{"formula": "cubic AlIr2Ti", "sg": "Fm-3m, #225", "xc": "DFT (r2SCAN)", "mean atomic volume [Å³/atom]": 14.3}
{"formula": "tetragonal Al4GaN2P3", "sg": "I-4m2, #119", "case": "(001) biaxial strain, ε = -1.2%", "xc": "DFT (r2SCAN)", "lattice parameter a [angstrom]": 3.534, "lattice parameter c [angstrom]": 24.91, "density [g/cm³]": 3.186, "mean nearest-neighbour distance [angstrom]": 2.112, "min. Ga–1NN distance [angstrom]": 2.282, "maximum first-shell Ga–neighbour separation r_max [angstrom]": 2.282}
{"formula": "orthorhombic gallium(II) oxide (GaO)", "sg": "Immm, #71", "case": "(001) plane strained biaxially by +4.5%, remaining dimensions unchanged", "xc": "DFT (PBEsol)", "E(ε) − E(0) [meV atom⁻¹]": 39.65, "mean in-plane stress σ_∥ (positive = tensile) [GPa]": 10.38}
{"formula": "tetragonal ZrBaN2", "sg": "I-42d, #122", "xc": "MACE-MPA-0+D3(BJ) (machine-learned potential)", "elastic constant C11 [GPa]": 168.5, "elastic constant C12 [GPa]": 56.96, "elastic constant C13 [GPa]": 64.19, "elastic constant C33 [GPa]": 69.26, "elastic constant C44 [GPa]": 15.07}
{"formula": "orthorhombic Li4RbCsSb2", "sg": "Pmm2, #25", "xc": "DFT (r2SCAN)", "enthalpy of formation [eV/atom]": -0.70}
{"formula": "trigonal Cd2MgSeTe2", "sg": "P3m1, #156", "xc": "hybrid DFT (HSE06)", "theoretical band gap [eV]": 1.69}
{"formula": "trigonal Zn2CdMgS4", "sg": "P3m1, #156", "xc": "DFT (r2SCAN)", "enthalpy of formation [eV/atom]": -1.09}
{"formula": "orthorhombic Mn2SrNAs", "sg": "Cmcm, #63", "xc": "DFT (PBEsol)", "lowest optical-branch frequency at the BZ center (negative for an imaginary mode) [cm-1]": 127.2}
{"formula": "tetragonal SnLaP2", "sg": "P4/mmm, #123", "xc": "DFT (r2SCAN)", "remark": "doubtful: the cell and its end members may not have kept one structure", "mixing enthalpy with respect to Fm-3m SnP and Fm-3m LaP [meV atom⁻¹]": 150.0}
{"formula": "cubic CaMg3", "sg": "Fm-3m, #225", "xc": "rSCAN", "theoretical band gap [eV]": 0.00}
{"formula": "Cu6SnWSe4S4", "sg": "Imm2", "case": "+2.4% biaxial strain in the (010) plane", "xc": "hybrid DFT (HSE06)", "mean atomic volume [Å³/atom]": 22.2}
{"formula": "InGaBAlAs4", "sg": "Pm", "xc": "BLYP", "mean atomic volume [Å³/atom]": 23.9}
{"formula": "tetragonal AlSnMn", "sg": "P42/mmc, #131", "xc": "DFT (PBEsol)", "elastic constant C13 [GPa]": 54.05, "elastic constant C33 [GPa]": 283.8, "elastic constant C44 [GPa]": 50.98, "largest single-site spin moment (m_max) [μB]": 1.660, "VRH Poisson's ratio": 0.235, "polycrystalline longitudinal sound velocity [km s⁻¹]": 5.288}
{"formula": "LiNbO3-type zinc metatitanate", "sg": "R3c, #161", "case": "-1.5% axial strain in the [0001] direction", "xc": "DFT (r2SCAN)", "remark": "without LO-TO splitting", "maximum zone-center phonon frequency (no LO-TO splitting) [cm-1]": 786}
{"formula": "orthorhombic FeNbHf", "sg": "Imma, #74", "xc": "SG4", "N(E) within ~0.2 eV of E_F [states/eV per atom]": 0.849, "isotropic shear modulus μ (Hill approximation) [GPa]": 66.58, "Hill-averaged Young's modulus [GPa]": 178.1, "VRH Poisson's ratio": 0.338, "polycrystalline longitudinal sound velocity [km s⁻¹]": 4.928, "aggregate shear-wave velocity V_S [km s⁻¹]": 2.439}
{"formula": "triclinic RhO2F6", "sg": "P-1, #2", "case": "at a pressure of 8 GPa", "xc": "HSE06+D3(BJ)", "largest single-site spin moment (m_max) [μB]": 1.154}
{"formula": "orthorhombic Al3GaN2As2", "sg": "Cmm2, #35", "xc": "DFT (r2SCAN)", "lowest optical-branch frequency at the BZ center (negative for an imaginary mode) [cm-1]": 115.6}
{"formula": "orthorhombic CdCu2SiSe4", "sg": "Pmn21, #31", "case": "+4.5% shear deformation between [100] and [001]", "xc": "PET-OMat-S (machine-learned potential)", "lowest optical-branch frequency at the BZ center (negative for an imaginary mode) [cm-1]": 29.49}
{"formula": "CuBiS2", "sg": "Pnma", "case": "at 3 GPa", "xc": "DFT (r2SCAN)", "lattice parameter a [angstrom]": 6.117, "b lattice parameter [angstrom]": 3.858, "lattice parameter c [angstrom]": 14.23, "density [g/cm³]": 6.660, "mean nearest-neighbour distance [angstrom]": 2.344, "min. S–1NN distance [angstrom]": 2.258, "measured": "CuBiS2 (Pnma): a = 6.141, b = 3.919, c = 14.524 Å (powder X-ray diffraction with Si standard, on the paper's own axes); CuBiS2 (emplectite, Pnma) at ambient pressure: density = 6.38 g/cm³ (298 K)"}
{"formula": "trigonal Zn3MgS4", "sg": "P3m1, #156", "xc": "DFT (LDA)", "mean atomic volume [Å³/atom]": 19.6}
{"formula": "monoclinic TlGaInSb3", "sg": "Cc, #9", "xc": "r2SCAN+D4", "enthalpy of formation [eV/atom]": -0.09}
{"formula": "triclinic Sr3Ra3S2O4", "sg": "P-1, #2", "xc": "DFT (PBEsol)", "lowest optical-branch frequency at the BZ center (negative for an imaginary mode) [cm-1]": -40.93, "direction-averaged optical dielectric constant": 4.593, "polarization-averaged long-wavelength refractive index": 2.143}
{"formula": "Ir3PtCu4", "sg": "P4/mmm", "case": "on the lattice of Ir3PtAl4", "xc": "hybrid DFT (HSE06)", "theoretical band gap [eV]": 0.00}
{"formula": "HP1-silicon(IV) sulfide", "case": "at a pressure of 8 GPa", "xc": "PET-OMAD-S+D3(BJ) (machine-learned potential)", "remark": "without LO-TO splitting", "maximum zone-center phonon frequency (no LO-TO splitting) [cm-1]": 610, "measured": "SiS2 (bulk chain structure of edge-sharing tetrahedra, Ibam) at ambient pressure: highest zone-centre phonon = 630 cm⁻¹ (Raman)"}
{"formula": "In6PAs5", "sg": "C222", "xc": "PET-MAD-S 1.6 (machine-learned potential)", "enthalpy of formation [eV/atom]": -0.38}
{"formula": "monoclinic Pb5SrTe6", "sg": "C2/m, #12", "xc": "DFT (PBEsol)", "remark": "doubtful", "direction-averaged optical dielectric constant": 20.97, "polarization-averaged long-wavelength refractive index": 4.579}
{"formula": "monoclinic ReBi2CuO6", "sg": "C2/m, #12", "xc": "BEEF-vdW", "mean atomic volume [Å³/atom]": 14.2}
{"formula": "cubic Rh2YCa", "sg": "Fm-3m, #225", "xc": "HSE12s+SOC", "mean atomic volume [Å³/atom]": 19.5}
{"formula": "trigonal Si5C", "sg": "P3m1, #156", "case": "at a pressure of 4 GPa", "xc": "HSEsol", "theoretical band gap [eV]": 0.00}
{"formula": "cubic ZnBe3Te4", "sg": "P-43m, #215", "xc": "WC", "lowest optical-branch frequency at the BZ center (negative for an imaginary mode) [cm-1]": 75.01}
{"formula": "tetragonal Ga5PAs4", "sg": "I-4m2, #119", "xc": "hybrid DFT (HSE06)", "theoretical direct band gap [eV]": 1.623, "measured": "GaP0.2As0.8 (alloy, F-43m): band gap = 1.67 eV (polycrystal, 1e+17 carriers per cm³, 300 K, direct, electroreflectance)"}
{"formula": "CaCu2As2", "sg": "P-3m1", "xc": "hybrid DFT (HSE06)", "enthalpy of formation [eV/atom]": -0.44}